Computed values

* Ti2SiGe in C2/m, -1% biaxial strain in the (100) plane: PET-OMat-S (machine-learned potential) cell volume per atom 15.3 A^3/atom
* Ga2ZnCuRh4 in P4/mmm, P4/mmm-ordered, unlike-pair fraction 100%: PET-MAD-S 1.6 (machine-learned potential) cell volume per atom 13.2 A^3/atom
* Sb8SeS5 in C2/m: r²SCAN+D3(BJ) cell volume per atom 26.6 A^3/atom
* Al2Cu5 in I4/mmm, pressurized to 2.5 GPa: PET-OMat-S (machine-learned potential) cell volume per atom 12.3 A^3/atom
* Al3GaP3As in P3m1: r2SCAN cell volume per atom 21.0 A^3/atom
* YLaO3 in Imma, (100) plane strained biaxially by -2%: PBEsol cell volume per atom 14.8 A^3/atom
* MnCdOS in Pmmn, parallel spins: LDA cell volume per atom 14.8 A^3/atom
* Y2SrBaO5 in P-1, (001) plane strained biaxially by +1.5%: PET-OMat-S (machine-learned potential) cell volume per atom 17.3 A^3/atom
* Ag2CdMgCs2S4 in C222: HSE06 cell volume per atom 28.9 A^3/atom
* SrBiO3 in C2/m: PBEsol cell volume per atom 15.5 A^3/atom [expt.: SrBiO3 (P21/c): volume = 15.38 Å³/atom (diffraction)]
* RhVCoSe4 in Cm: PBEsol cell volume per atom 16.5 A^3/atom
* PtNi2Co2Fe in Cm: PBEsol cell volume per atom 11.4 A^3/atom